orthorhombic ordered Ge0.75Si0.25 (space group Pmc21), (010)-oriented surface, 6.9 Å film, hydrogen-capped / HSE06 hybrid DFT / theoretical band-gap energy 1.7 eV
monoclinic AuCuF6 (space group P21/c) / r2SCAN meta-GGA / bulk modulus K 24 GPa
monoclinic ordered In0.6Ga0.4As0.8Sb0.2 (space group Cm) / HSE06 hybrid DFT / separation of the closest pair of atoms 2.464 Å
orthorhombic HfB (hafnium monoboride) (space group Cmcm), (100)-oriented surface, 10.5 Å film / optB88-vdW / workfunction 4.0 eV
tetragonal Ba5GaSi2 (space group I4/mcm) / r2SCAN+SOC / average DOS within approximately ±0.4 eV of the Fermi level 0.834 states/eV per atom
ZrCuSiP (space group P4/nmm) / r2SCAN meta-GGA / a-axis lattice constant 3.578 Å / c-axis lattice parameter 9.505 Å; vs expt.: a = 3.567, c = 9.446 Å
SrAgGe3 (space group I4mm) / r2SCAN meta-GGA / a-axis lattice constant 4.566 Å / c-axis lattice parameter 10.52 Å
trigonal Al8Hf3Sc (space group P3m1), neutral aluminum vacancy (site 3 of 4), 36-atom cell, from the pure elements / r2SCAN meta-GGA / E_form 2.1 eV
ordered W0.5Mo0.5STe, selenium-for-sulfur substitution (next to 1 Mo and 2 W) in a sheet, 1 in 12 / MS-B86bl / theoretical largest gap near E_F 1.138 eV / theoretical gap between the highest occupied and lowest unoccupied levels 1.138 eV
monoclinic ordered Mg0.5Cd0.5Te (space group Cm) / HSE06 hybrid DFT / theoretical lowest direct bandgap 2.321 eV
rhombohedral AlAs2B (space group R3m), (11-20)-oriented surface, 3.7 Å film / HISS (remark: doubtful: it includes the strain energy of another functional's geometry) / surface energy 0.5 J m⁻²
triclinic Ir2MnNi6 (space group P-1), (100)-oriented surface, 8.6 Å film / r2SCAN meta-GGA (remark: not the ground state) / magnetic moment 1.2 μ_B/atom